Calculated properties

formula & symmetry & system & theory & remark & result & expt. \\
\hline
AgCuHgSiS4 & I-4 & - & PET-MAD-S 1.6 (machine-learned potential) & - & bulk modulus 67 GPa & - \\
copper nickel tin antimonide Cu$_4$Ni$_2$Sn$_3$Sb$_3$ & R32 & +1% biaxial strain parallel to (11$\bar{2}$0) & DFT-LDA & - & density of states within about 0.4 eV of the Fermi level 0.398 states/eV per atom; energy relative to the unstrained cell 1.978 meV/atom; mean in-plane stress, positive in tension 1.577 GPa & - \\
Ag3CuAl2 & P3m1 & - & HSE06 hybrid DFT & - & formation energy 0.03 eV per atom & - \\
La$_2$Fe$_2$O$_3$S$_2$ & I4/mmm & - & PET-OMat-S (machine-learned potential) & - & volume 16.9 Å³ per atom & - \\
2H-ScCuO2 & P63/mmc & at 2.5 GPa & DFT-LDA & - & theoretical smallest direct gap 2.412 eV & ScCuO2 (3-layer polytype, R-3m) at ambient pressure: optical gap = 3.88 eV (powder, UV-vis absorption spectra) \\
titanium gallium silicide Ti$_4$Ga$_3$Si$_5$ & Cm & - & PET-OMat-S (machine-learned potential) & - & lowest optical phonon at the zone centre (negative if imaginary) 109.4 cm⁻¹ & - \\
copper niobium antimonide CuNb$_2$Sb$_3$ & P$\bar{4}$m2 & - & r2SCAN meta-GGA & - & lowest optical phonon at the zone centre (negative if imaginary) 90.17 cm⁻¹ & - \\
CuPt-ordered InAlP$_2$ & R3m & at 3 GPa & PBEsol on HSE06 bands+SOC & doubtful & hole mobility at 300 K (along c) 68.64 cm²/(V s) & - \\
MgBiSbF$_{12}$ & P1 & - & HSE06+D3(BJ) & - & lowest optical phonon at the zone centre (negative if imaginary) 68.37 cm⁻¹ & - \\
MgZnS2 & R3m & - & HSE06 hybrid DFT & doubtful: it includes the strain energy of another functional's geometry & formation energy -1.23 eV per atom & - \\
titanium zirconium tin sulfide Ti$_2$ZrSnS$_8$ & Cm & - & rVV10 & - & density of states within about 0.4 eV of the Fermi level 0.159 states/eV per atom; highest zone-centre vibration of the computed cell 352.2 cm⁻¹ & - \\
Cd-Au-Sn compound CdAuSn & F$\bar{4}$3m & - & r2SCAN meta-GGA & without LO-TO splitting & highest zone-center phonon frequency 121 cm⁻¹ & - \\